DFT results

Within r²SCAN, Au replacing Pt in potassium platinum carbide K₂PtC₂ in #164 (site fraction 1/6) is found to have a lattice constant a of 5.143 angstrom, a length of lattice vector c of 5.213 angstrom, a mean dopant–neighbour distance over the 2 closest atoms of 1.985 angstrom and a relative change in volume per atom of 0.662 %. Within PBE, Cu replacing Zn in Zn₄Te₃S in #215 (dopant: Cu, 12.5%) is found to have a computed largest gap near E_F of 0.770 eV and a computed energy of the lowest unoccupied state relative to the highest occupied state of 0.000 eV. Within PBEsol+D3(BJ), the (010) surface of Na3AlGeSe in Ima2 (20.6 Å film) (remark: doubtful: it includes the strain energy of another functional's geometry) is found to have a surface formation energy of 0.51 J/m2. Within PBE, the (100) surface of CdZn2S2Se in Imm2 (6.0 Å film) is found to have an electron affinity of 3.94 eV. Within PBEsol, the (11-20) surface of CuYOS in R3m (9.5 Å film) is found to have an electron affinity of 2.54 eV. As measured, Li2S (Fm-3m) has a = 5.71 Å (fluorite, X-ray diffraction). antifluorite dilithium sulfide was studied in PBE, where its lattice constant a equals 5.701 angstrom. Within rev-vdW-DF2, NbWSe4 in P-6m2 is found to have a density of states within about 0.4 eV of the Fermi energy of 0.417 states/eV per atom. The (110) surface of LiZn in Pm-3m (6.4 Å film) was studied in PBE+D3, where its electron work function equals 3.64 eV. Measurements on bulk CsI3 (Pnma) find a band gap of 1.79 eV (single crystal). The (001) surface of CsI3 in Pnma (5.2 Å film) was studied in HSE06@PBE, where its computed direct band gap equals 3.023 eV. Within LDA, Sb substituting for Si (site 2 of 3) in 6H-SiC in P63mc (1 in 24) (remark: doubtful) is found to have a total magnetic moment per cell of 0.000 μ_B and a largest single-site spin moment (m_max) of 0.000 μ_B. A neutral missing La atom in LaB₄C₂ in #38 (28-atom simulation cell, with respect to the elemental phases) was studied in PET-OMat-S (machine-learned potential), where its E_f equals 1.97 eV. Within r²SCAN, P substituting for C in Ti3C2Si in P63/mmc (1 in 16) is found to have a lattice constant a of 3.091 angstrom, a length of lattice vector c of 17.74 angstrom, a mean dopant–neighbour distance over the 6 closest atoms of 2.285 angstrom and a relative change in volume per atom of 1.900 %. Within PBEsol, a neutral missing B atom in calcium zirconium platinum boride CaZrPt₆B in #99 (supercell of 36 atoms) is found to have an average outward breathing displacement of the defect's nearest neighbours of -0.141 angstrom and a largest displacement magnitude among host-lattice atoms of 0.509 angstrom. A neutral missing Li atom (next to 5 Li, 3 N and 1 O) in Li₁₆Nb₂N₈O in #148 (27-atom simulation cell, with respect to the elemental phases) was studied in PBE, where its E_f equals 2.40 eV. Ga substituting for Si (next to 1 Si and 3 Sn) in SiSn in P3m1 (1 in 12) was studied in WC, where its density of states within about 0.4 eV of the Fermi energy equals 0.158 states/eV per atom. Within PBE, a (100)-oriented surface of scandium nickel silicide ScNi₂Si₂ in #139 (7.6 Å thin film) is found to have an avg. NN distance r_NN of 2.355 angstrom, a slab thickness between the outermost nuclei of 6.094 angstrom and a separation of the closest pair of atoms of 2.229 angstrom. Within PET-MAD-S 1.6+D3(BJ) (machine-learned potential), a sheet of Sn₂GeSi₃P₆ is found to have an alloy formation energy referenced to the corresponding GeSiP₂ and SnSiP₂ sheets of 3.811 meV atom⁻¹. Within r²SCAN, a (100)-oriented surface of Rb₂SiBrI₅ in #107 (11.8 Å thin film) is found to have an electron affinity of 5.15 eV. Within PBEsol, TaC in P63mc is found to have a density of states within about 0.4 eV of the Fermi energy of 0.349 states/eV per atom. Al2In4SbAs4P in P1 was studied in SevenNet-0 (machine-learned potential), where its volume per atom equals 27.9 Å^3/atom. Measurements on CoPt (P4/mmm) find a formation enthalpy of -26.8 kJ/mol, or -0.139 eV/atom (ordered). Within PBE, Bh CoPt in P-6m2 (remark: doubtful: it includes the strain energy of another functional's geometry) is found to have an E_f of -0.02 eV per atom. A (110) film of elemental lithium (~11 Å thick) was studied in PBEsol, where its electron work function equals 2.98 eV. A (110)-oriented surface of tungsten molybdenum silicide WMoSi₄ in #67 (7.9 Å thin film) was studied in PBE, where its surface formation energy equals 2.41 J/m2. A neutral missing S atom (next to 1 Mg, 1 Si and 2 Zn) in Mg₂Zn₂SiGeS₈ in #12 (28-atom simulation cell, with respect to the elemental phases) was studied in r²SCAN+SOC (remark: doubtful: it includes the strain energy of another functional's geometry), where its E_f equals 1.60 eV. SrMgSe2 in R-3m (under -1.5% of biaxial strain in the (0001) plane ({111} on the underlying cubic axes)) was studied in HSE03, where its computed largest gap near E_F equals 3.083 eV and its computed energy of the lowest unoccupied state relative to the highest occupied state equals 3.083 eV. A (11-20)-oriented surface of In₂AsSb in #156 (8.9 Å thin film) was studied in AM05 (remark: doubtful: it includes the strain energy of another functional's geometry), where its surface formation energy equals 0.31 J/m2. Within PBEsol, the strontium copper antimonide SrCu₂Sb₂ in #129 is found to have a density of states within about 0.2 eV of the Fermi energy of 0.297 states/eV per atom. Within optB86b-vdW, ScTiAl2O6 in R3 is found to have a magnetic moment of 0.10 Bohr magnetons per atom. A (010)-oriented surface of tantalum vanadium oxide TaVO₅ in #11 (5.6 Å thin film) was studied in rSCAN, where its ionization energy equals 7.29 eV. In₂Ga₂As₂SbP in #6 was studied in PBEsol (remark: doubtful), where its G_VRH equals 31.82 GPa, its Hill-averaged Young's modulus equals 80.95 GPa, its ν_H equals 0.272, its H_V (empirical estimate) equals 4.805 GPa, its polycrystalline P-wave velocity equals 4.356 km/s and its polycrystalline shear wave velocity equals 2.438 km/s. Within PBE, a (100)-oriented surface of platinum nickel silicide PtNiSi₂ in #31 (5.3 Å thin film) is found to have an avg. NN distance r_NN of 2.307 angstrom, a slab thickness between the outermost nuclei of 3.381 angstrom and a separation of the closest pair of atoms of 2.249 angstrom. Within HSE06@PBE, a (010)-oriented surface of SnSi₂Ge₃ in #44 (slab thickness 6.1 Å, H-passivated) is found to have a computed direct band gap of 1.684 eV.